Calculated properties

AgInI4 in P2/m, sheet, 1 layer by r2SCAN meta-GGA → ionization potential 5.81 eV
MgCdGa4O8 in R3m by GFN1-xTB (tight binding) → G_H 33.06 GPa, Young's modulus (Voigt–Reuss–Hill average) 89.20 GPa, c11 161.4 GPa, c12 76.00 GPa, c13 67.20 GPa, c33 145.2 GPa
Ga2AlN3 in I-4m2, V_{N}⁰ (next to 2 Al and 2 Ga), calculated in a cell of 30 atoms by DFT (PBE) → avg. 1NN radial relaxation around the defect (+ outward, − inward) -0.029 Å, largest atomic shift in the host crystal 0.108 Å
cristobalite-type boron arsenate, Ge_{As}, 1-in-5 replacement by DFT (PBE) → total magnetic moment per cell 1 Bohr magnetons, highest spin moment of any atom 0.102 Bohr magnetons
CoFe in P2/c, (001) surface, 5.7 Å film by r2SCAN meta-GGA → net magnetic moment μ 2.40 μB per atom
VRuO4 in Cmmm by DFT (PBE) → ΔH_f -1.69 eV atom⁻¹
TaGeC2(10-10) in P63mc, 8.4 Å thick by DFT-LDA → surface energy per unit area 1.84 J m-2
rhombohedral sodium niobate in R3c by MACE-MPA-0 (machine-learned potential) → volume per atom 12.6 Å^3/atom [experimental value: volume 11.93 Å³/atom (84 K, diffraction)]
MgGeN2 in P3m1, (11-20) surface, 9.6 Å film by SevenNet-l3i5+D3(BJ) (machine-learned potential) → surface energy per unit area 1.41 J m-2
MgY2Ge2 in P4/mbm by DFT (PBEsol) → volume per atom 21.7 Å^3/atom
BiSbSe2Te in R3m by PBEsol+D3(BJ) (remark: doubtful: it includes the strain energy of another functional's geometry) → ΔH_f -0.27 eV atom⁻¹
HfZr2NbN4(11-20) in P-6m2, 6.2 Å thick by DFT (PBEsol) → surface energy per unit area 2.66 J m-2
AgHf2N3(11-20) in R-3m, 8.2 Å thick by DFT (PBEsol) → ionization potential 4.25 eV
CuPt-ordered In2AsSb by PBE+D3(BJ) (remark: doubtful: it includes the strain energy of another functional's geometry) → ΔH_f -0.07 eV atom⁻¹
SnGe2SeTe2 in P3m1 by DFT (PBE) → volume per atom 28.1 Å^3/atom
HfZrN2 in P4/nmm by DFT (PBEsol) → lattice parameter a 3.198 Å, c-axis length 9.059 Å
In2GaAl2P5(11-20) in R3m, 4.0 Å thick by PET-MAD-S 1.6 (machine-learned potential) → surface energy per unit area 0.66 J m-2
4H hexagonal silver by DFT (PBEsol) → lattice parameter a 2.872 Å, c-axis length 9.335 Å [experimental value: a = 2.886, c = 10 Å (diffraction)]
Zn5S2Se2Te in I-4m2, (100) surface, 8.1 Å film by AM05 → electron affinity 3.36 eV
β-indium monoselenide, nanosheet, 2L by HSE06@PBE → electron affinity 4.37 eV [experimental value: InSe (layered, R3m): electron affinity 4.45 eV (few layers)]
MgZnO2 in Pmc21 by DFT (PBE) → ΔH_f -2.06 eV atom⁻¹
PbIBr, sheet by r2SCAN+rVV10 → electron affinity 3.94 eV
MgTaNbO6(100) in P-421m, 9.5 Å thick by HSE06@PBE → calculated minimum direct band gap 4.841 eV
HfZr3CN3 in R3m, O substituting for N (site 2 of 3), 1 in 12 by r2SCAN meta-GGA → lattice parameter a 3.251 Å, c-axis length 32.00 Å, average distance from the dopant site to its 6 nearest neighbors 2.381 Å, relative variation of the volume per atom 0.112 %